First-principles data

At the r²SCAN+rVV10, harmonic level, La₂CrN₃ [Immm, #71] shows a lowest optical phonon at Γ (negative if imaginary) by r2SCAN of 109 cm⁻¹, a highest phonon at Γ without the LO shift by r2SCAN of 539 cm⁻¹, a lowest phonon among the waves that double the cell (negative if imaginary) by r2SCAN of 80 cm⁻¹, a most imaginary phonon (negative, or 0 if there is none) by r2SCAN of 0 cm⁻¹, a top of the phonon spectrum by r2SCAN of 584 cm⁻¹ and a mean phonon frequency by r2SCAN of 272 cm⁻¹.
According to r²SCAN+rVV10, CaYAlO₄ [I4mm, #107] has an electrons' distance to the next band at their edge of 1.65 eV, a holes' least distance to the next band, among the states near their edge of 0.12 eV, a hole mass in the lightest direction of 0.80 mₑ, a distance from the holes' edge to the other spin's of 0.00 eV and a holes' distance to the next band at their edge of 0.20 eV.
At the derived from HSE06, and from the study of doping limits (r²SCAN+rVV10, against HSE06's band edges) level, SbSe₂ [C2/m, #12] shows a span between the two doping limits of 1.06 eV.
At the r²SCAN level, the (101̄7) surface of KGdS₂ [R3̄m, #166] shows a surface energy of 0.50 J/m².
At the r²SCANh level, Ag₂MgSiTe₄ [I4̄2m, #121] shows an energy of formation of -0.38 eV per atom.
At the r²SCAN level, La3Cu3Sb4 [I-43d] shows a density of 7.52 g/cm³, an energy above competing phases of -5 meV/atom and a cohesive energy of 4.32 eV/atom.
According to r²SCAN+rVV10, MgSiSb2 [I-42d] has a volume of 29.9 Å³ per atom.
At the r²SCAN level, the (210) surface of Cu₈Mg₄Ge₄SbTe₁₅ [Cm, #8] shows a surface energy of 0.40 J/m².
According to HSE06, as a correction to r²SCAN+rVV10, the (010) surface of Na₃VO₄ [Pmn2₁, #31] (remark: about 0.4 eV less on a face of like energy) has an ionisation energy by HSE06 of 6.28 eV and an electron affinity by HSE06 at the most stable face of 0.52 eV.
According to HSE06, PdSe [P4₂/mbc, #135] has a calculated least direct gap of 0.99 eV.
According to HSE06, Ni₈CoRh₁₅O₃₂ [P1̄, #2] has a volume of 10.8 Å³ per atom.
At the RPBE level, the (112) surface of MnCuAl₂ [I4/mmm, #139] (slab: large) shows an adsorption energy of O by RPBE of -0.343 eV.
In experiments on MnTiO3 (R-3), the volume is 10.89 Å³/atom (diffraction). According to r²SCAN, at 300 K with vibrations, pyrophanite (MnTiO₃) has a volume at 300 K with vibrations by r2SCAN of 10.87 Å³ per atom.
At the HSE06 level, Ca₂Ge₃O₈ [C2/m, #12] shows a calculated least direct gap of 5.38 eV.
At the r²SCAN+U level, NpTi₂O₆ [C2/m, #12] shows a volume of 12.4 Å³ per atom.
At the a hydrogen-like model (on r²SCAN's band mass) level, Mg at an interstitial site in Sr₃CaO₄ [Pm3̄m, #221] (remark: a hydrogen-like estimate) shows a defect's deepest level, from the nearer band edge of 0.02 eV.
According to r²SCAN, the (101) surface of Tm₂Ir₂Cu [Immm, #71] has a surface energy of 1.63 J/m².
At the r²SCAN level, HoAu₃ [Pmmn, #59] shows a density of 16.10 g/cm³, an energy above competing phases of -23 meV/atom and a states at Fermi level of 0.32 per eV per atom.
At the r²SCANh level, BiCu₁₆In₈Al₇Se₁₆S₁₆ [P1, #1] shows a net moment of 0.00 μB per atom.
According to r²SCAN, Fe13Zn3 [Amm2] has a net moment of 2.13 μB per atom.
According to the study of a defect (r²SCAN+rVV10, against HSE06's band edges), H at an interstitial site in Y₂CI₂ [P3̄m1, #164] has a defect's formation energy in mid-gap, under the growth that favours it of -0.08 eV.
According to the study of adsorption in HSE06+D4 (starting from r²SCAN's structures), the (010) surface of wolframite-type MnMoO₄ has an adsorption energy of H by HSE06+D4 of -0.26 eV.
According to r²SCAN, Dy4Ni3Ge [Pmm2] has an energy of formation of -0.56 eV per atom.
According to r²SCAN, HoNiIn₄ [Cmcm, #63] has an energy of formation of -0.39 eV per atom.